DFT results

SevenNet-0 (machine-learned potential) run on NbW3 (Immm, No. 71), at p = 8 GPa (remark: without LO-TO splitting) finished: highest phonon wavenumber at q = 0 (without LO–TO splitting) = 199 cm-1
DFT-PBEsol run on Ti2Nb2Ru (R-3m, No. 166) (remark: without LO-TO splitting) finished: highest phonon wavenumber at q = 0 (without LO–TO splitting) = 272 cm-1
DFT-r2SCAN run on Hf4Ru (I4/m, No. 87) (remark: without LO-TO splitting) finished: highest phonon wavenumber at q = 0 (without LO–TO splitting) = 165 cm-1
HSE06+D3 run on TeAsCl (P63mc, No. 186) (remark: without LO-TO splitting) finished: highest phonon wavenumber at q = 0 (without LO–TO splitting) = 269 cm-1
DFT-PBEsol run on AgSbO3 (C2/m, No. 12) (remark: without LO-TO splitting) finished: highest phonon wavenumber at q = 0 (without LO–TO splitting) = 622 cm-1
optB88-vdW run on B11 TiAg (P4/nmm) (remark: without LO-TO splitting) finished: highest phonon wavenumber at q = 0 (without LO–TO splitting) = 297 cm-1
PET-OMat-S (machine-learned potential) run on CaAg3Zn2 (P6/mmm, No. 191) (remark: without LO-TO splitting) finished: highest phonon wavenumber at q = 0 (without LO–TO splitting) = 197 cm-1
MACE-MPA-0 (machine-learned potential) run on BaHfSe3 (R-3c) (remark: without LO-TO splitting) finished: highest phonon wavenumber at q = 0 (without LO–TO splitting) = 234 cm-1
DFT-PBEsol run on Rb2Pt (Fm-3m) (remark: without LO-TO splitting) finished: highest phonon wavenumber at q = 0 (without LO–TO splitting) = 78 cm-1
MACE-MPA-0 (machine-learned potential) run on YPd2Al3 (P6/mmm) (remark: without LO-TO splitting) finished: highest phonon wavenumber at q = 0 (without LO–TO splitting) = 390 cm-1
HISS run on Cd2Pt3Si (R-3m, No. 166) (remark: without LO-TO splitting) finished: highest phonon wavenumber at q = 0 (without LO–TO splitting) = 320 cm-1
BEEF-vdW run on Al4PAs3 (P3m1, No. 156) (remark: without LO-TO splitting) finished: highest phonon wavenumber at q = 0 (without LO–TO splitting) = 425 cm-1
DFT-HSE06 run on rutile MoO2 (P42/mnm, No. 136) (remark: without LO-TO splitting) finished: highest phonon wavenumber at q = 0 (without LO–TO splitting) = 588 cm-1; vs lab value: MoO2 (monoclinic, P21/c): highest zone-centre phonon 740 cm⁻¹ (film, Raman spectroscopy)
MACE-MPA-0 (machine-learned potential) run on VMnGa2 (F-43m, No. 216), keeping the VMnAl2 lattice (remark: without LO-TO splitting) finished: highest phonon wavenumber at q = 0 (without LO–TO splitting) = 248 cm-1
DFT-r2SCAN run on EuC2 (I4/mmm, No. 139), ε_biax = +3% in the (001) plane, all other strains zero (remark: without LO-TO splitting) finished: highest phonon wavenumber at q = 0 (without LO–TO splitting) = 1816 cm-1; vs lab value: unstrained EuC2 (C2/c): highest zone-centre phonon 1837 cm⁻¹ (powder, Raman)
DFT-HSE06 run on Te (P3121, No. 152), uniaxial strain ∥ [0001]: +1%, transverse dimensions constant (remark: without LO-TO splitting) finished: highest phonon wavenumber at q = 0 (without LO–TO splitting) = 156 cm-1; vs lab value: unstrained Te (P3221): highest zone-centre phonon 141 cm⁻¹ (Raman at room temperature)
GFN1-xTB (tight binding) run on 3R graphite (C), shear strain of +2.25% between the [1-100] and [11-20] directions (remark: without LO-TO splitting) finished: highest phonon wavenumber at q = 0 (without LO–TO splitting) = 1514 cm-1; vs lab value: unstrained C (diamond, Fd-3m): highest zone-centre phonon 1332 cm⁻¹ (single crystal, T2g, Raman)
HSE12s run on LaRuZnB2 (I-4m2) (remark: without LO-TO splitting) finished: highest phonon wavenumber at q = 0 (without LO–TO splitting) = 527 cm-1
DFT-r2SCAN run on Rb2NbSeCl5 (I4mm, No. 107), at p = 6 GPa (remark: without LO-TO splitting) finished: highest phonon wavenumber at q = 0 (without LO–TO splitting) = 368 cm-1
PET-MAD-S 1.6 (machine-learned potential) run on SiO2 (Ibam) (remark: without LO-TO splitting) finished: highest phonon wavenumber at q = 0 (without LO–TO splitting) = 1172 cm-1; vs lab value: SiO2 (rutile (stishovite), P42/mnm): highest zone-centre phonon 967 cm⁻¹ (Raman scattering)
DFT-HSE06 run on rock-salt GaN, ε_biax = +4.5% in the (110) plane, all other strains zero (remark: without LO-TO splitting) finished: highest phonon wavenumber at q = 0 (without LO–TO splitting) = 168 cm-1; vs lab value: unstrained GaN (F-43m): highest zone-centre phonon 552 cm⁻¹
DFT-HSE06 run on Nb2PbC (P63/mmc), on the lattice of Nb2GaC (remark: without LO-TO splitting) finished: highest phonon wavenumber at q = 0 (without LO–TO splitting) = 745 cm-1
GFN1-xTB (tight binding) run on InB4NAs4 (R3m, No. 160) (remark: without LO-TO splitting) finished: highest phonon wavenumber at q = 0 (without LO–TO splitting) = 883 cm-1
DFT (LDA) run on GeSbTe3 (R3m, No. 160) (remark: without LO-TO splitting) finished: highest phonon wavenumber at q = 0 (without LO–TO splitting) = 182 cm-1